Formula, Space group, System, Method, Remark, Result, observed
PtRh₂Sc, P4/mmm, -, DFT-r2SCAN, -, energy of formation -0.84 eV per atom, -
TaRh2Zn, I4/mmm, "(100) surface, 6.1 Å film", DFT-PBEsol, -, surface energy 2.64 J/m², -
(110)-oriented Al₅Co₄Ni surface, P4/mmm, 6.0 Å slab, HSEsol, -, calculated band gap 0.00 eV, -
HfTaMn2, P4/mmm, "Sc substituting for Hf, 1 in 8", PBEsol+DMFT, -, largest lasting moment of a d shell in the paramagnet 0.320 μB; largest instantaneous moment of a d shell 1.869 μB, -
CdO₇V₂Zn, C2, -, DFT-PBEsol, -, shear modulus (Hill average) 23.95 GPa; Young's modulus (Hill average) 66.65 GPa; highest zone-centre vibration of the computed cell 902.9 cm⁻¹; Poisson's ratio (Hill average) 0.391; longitudinal speed of sound in a polycrystal 5.422 km/s; transverse speed of sound in a polycrystal 2.290 km/s, -
Ca₂CdO₃, Immm, -, SevenNet-l3i5+D3(BJ) (machine-learned potential), -, energy of formation -2.46 eV per atom, -
In₂S₃, R3̄c, "niobium dopant on an indium site (NbIn), substituted fraction x = 1/12", DFT-PBEsol, "doubtful: the moment doesn't fit the electron count, so bands are partly filled on this k-mesh", net spin moment of the cell 0.875 μB; largest spin moment on one atom 0.430 μB, -
FrRb₃Te₂, P4̄m2, "phosphorus dopant on a tellurium site (PTe), substituted fraction x = 1/8", DFT-HSE06, "doubtful: differences from other cells or methods may come from unequal k-meshes, smearings or other settings", largest spin moment on one atom 0.323 μB, -
B₄GaP₅, R3m, "neutral hydrogen interstitial (Hᵢ), 30-atom supercell", DFT-r2SCAN, -, largest shift of a host atom 0.226 Å, -
FeO₈RbS₂, P3̄, "nitrogen dopant on an oxygen site (NO) (4-fold site), substituted fraction x = 1/24", DFT-PBEsol, not the ground state, substitution energy 5.25 eV, -
(101̄0)-oriented MgS surface, P6₃mc, 6.9 Å slab, HSE06@PBE, -, ionization potential 7.36 eV, -
Fe3GaSi2, P6/mmm, -, DFT-PBEsol, -, bulk modulus 179 GPa, -
NiZn6, Cmcm, "neutral Zn vacancy (next to 2 Ni and 7 Zn), 28-atom cell", DFT-r2SCAN, -, density of states within about 0.4 eV of the Fermi level 0.300 states/eV per atom, -
Au₄InSc₅, P4/mmm, "neutral vacancy on the scandium sublattice (VSc) (site 1 of 3), 40-atom cell, μi = μi(pure element)", PET-MAD-S 1.6 (machine-learned potential), -, defect formation energy 2.30 eV, -
FeRbS₂, C2/c, -, DFT-PBEsol, -, lattice constant a 7.043 Å; lattice constant b 11.42 Å; lattice constant c 5.131 Å; density 3.548 g/cm³; mean distance to the nearest neighbour 2.428 Å; β of the conventional cell 111.2 °, "a = 7.234, b = 11.739, c = 5.441 Å (295 K, powder X-ray diffraction, on the paper's own axes), density 3.21 g/cm³ (X-ray density, X-ray diffraction)"
(112̄0)-oriented CaCoGa₄Ni₂ surface, R3̄m, 4.0 Å slab, DFT-r2SCAN, -, density of states within about 0.2 eV of the Fermi level 0.809 states/eV per atom, -
Co₃Si, I4/mcm, "gallium dopant on a silicon site (GaSi), substituted fraction x = 1/8", DFT-PBEsol, -, density of states within about 0.4 eV of the Fermi level 1.297 states/eV per atom; spin polarisation near the Fermi level -36.95 %; net spin moment of the cell 19.33 μB; largest spin moment on one atom 0.997 μB, -
Mg5La2Y, I4/mmm, -, DFT-PBEsol, -, elastic constant C33 46.87 GPa; elastic constant C44 36.25 GPa; Poisson's ratio (Hill average) 0.315; longitudinal speed of sound in a polycrystal 3.951 km/s; transverse speed of sound in a polycrystal 2.052 km/s; elastic Debye temperature 228.2 K, -
O₄WZn₂, C2/c, "sulfur dopant on an oxygen site (SO) (3-fold site), substituted fraction x = 1/16", r2SCAN+D3(BJ), -, substitution energy 3.38 eV, -
Se₄SnZr, Cmc2₁, "2D form, 3L", MS-PBEl, -, ionization potential 4.80 eV, -
(001)-oriented Al₄Ge₂RhY₂ surface, I4/mmm, 9.8 Å slab, DFT-HSE06, -, calculated band gap 0.00 eV, -
Ag₂Co₃CuNi₆Sn₄, Cm, -, DFT-HSE06, -, net moment 0.38 μB per atom, -
ordered W₀.₇₅Mo₀.₂₅Se₁.₅Te₀.₅, Imm2, "neutral molybdenum on the tungsten site (MoW) (next to 6 Se), 24-atom cell, μi = μi(pure element)", SevenNet-l3i5 (machine-learned potential), doubtful: it includes the strain energy of another functional's geometry, defect formation energy -0.37 eV, -
InSbTe₂, P4/mmm, "lead dopant on an antimony site (PbSb), substituted fraction x = 1/8", MACE-MPA-0 (machine-learned potential), -, substitution energy -0.70 eV, -
CSi₄Sn₃, Cm, -, DFT-r2SCAN, -, volume 22.5 Å³ per atom, -
Ga₅IrZr, P4/mmm, -, OFR2, -, density of states within about 0.4 eV of the Fermi level 0.366 states/eV per atom, -
AgLaSeTe, R3̄m, "bismuth dopant on a selenium site (BiSe), substituted fraction x = 1/8", DFT-r2SCAN, -, net spin moment of the cell 1 μB; largest spin moment on one atom 0.311 μB, -
(010)-oriented Pb₄S₄SeSn surface, Cm, 8.4 Å slab, DFT-r2SCAN, -, surface energy 0.22 J/m², -
O₆PbSnTi₂, Amm2, "neutral hydrogen interstitial (Hᵢ), 30-atom supercell", N12, doubtful, net spin moment of the cell 0.001 μB; largest spin moment on one atom 0.000 μB, -
(110)-oriented Al₄PtRh₃ surface, P4/mmm, 10.4 Å slab, r2SCAN+SOC, -, work function 4.82 eV, -
Mo₂Se₂Te₄W, P6̄m2, "neutral molybdenum on the tungsten site (MoW), 36-atom cell, μi = μi(pure element)", rVV10, -, defect formation energy -0.45 eV, -
(110)-oriented IS₂SbSr surface, P2₁/m, 4.2 Å slab, HISS, -, calculated smallest direct gap 3.390 eV, -